Simulation summary

According to CAM-B3LYP+SOC, Al3GaSb2Bi2 in No. 42 (-1% uniaxial strain along [010]) has a calculated band gap of 2.41 eV.
According to HSE06, Mg5ZnO6 in P4/mmm (at 4.5 GPa) has a calculated band gap of 4.87 eV.
At the Hartree-Fock level, MgHfF6 in No. 12 shows a calculated band gap of 19.03 eV.
At the r2SCAN level, Ti3Mo2 in R-3m shows a calculated band gap of 0.00 eV.
According to HSE06, MgZn3S2Te2 in No. 160 has a calculated band gap of 1.41 eV.
At the HSE12s level, BaLaGa4 in No. 191 shows a calculated band gap of 0.00 eV.
According to MS-PBEl, antiperovskite Ca3AuN has a calculated band gap of 0.00 eV.
At the HISS level, In3P2N in No. 44 shows a calculated band gap of 0.64 eV.
According to LC-ωPBE, GeBiF5 in No. 15 (on the lattice of SnBiF5) has a calculated band gap of 9.03 eV.
According to B1WC, Li4CdN2 in No. 166 has a calculated band gap of 1.56 eV.
When MoTe2 (phase not stated) is measured, the band gap is 1.0 eV (approximate). At the LDA+SOC level, MoTe2 in P-6m2 shows a calculated band gap of 0.79 eV.
As measured, unstrained CdO (Fm-3m) has a band gap of 0.8 eV. At the HSE06 level, CdO in Fm-3m (-1.2% biaxial strain in the (001) plane) shows a calculated band gap of 0.85 eV.
According to HSE06, Hf2TiGeO8 in No. 21 has a calculated band gap of 4.52 eV.
At the DD-r2SCANH level, phosphonium bromide (PH4Br) in No. 129 (+3% shear strain between [100] and [001]) shows a calculated band gap of 6.54 eV.
According to PBEsol+D3(BJ), In2TeS4 in C2/m (-2.25% biaxial strain in the (001) plane) (remark: doubtful: it relaxed to a cell whose proportions differ from the given one's by over 8%) has a calculated band gap of 0.78 eV.
At the r2SCAN level, Mg2Hg4Se5S in No. 8 shows a calculated band gap of 0.70 eV.
According to HSE06, RaGa2H6 in No. 160 has a calculated band gap of 3.48 eV.
According to HLE16, Ba2AgAs in Fm-3m (on the lattice of Sr2AgAs) has a calculated band gap of 0.52 eV.
According to PBEsol, CoLi7 in No. 139 has a calculated band gap of 0.00 eV.
Experimentally, Si2Te3 (hexagonal, P-31c) has a band gap of 1.89 eV. At the BEEF-vdW level, disilicon tritelluride (Si2Te3) in No. 162 shows a calculated band gap of 0.00 eV.
At the mBEEF level, CsKBe2Br6 in Cm (+0.75% biaxial strain in the (100) plane) shows a calculated band gap of 5.23 eV.
At the HISS level, VNi5 in No. 65 shows a calculated band gap of 0.00 eV.
According to DD-r2SCANH, CsRbMg2P2 in No. 99 has a calculated band gap of 2.79 eV.
At the LDA level, Cd6S2Te3Se in No. 8 shows a calculated band gap of 0.00 eV.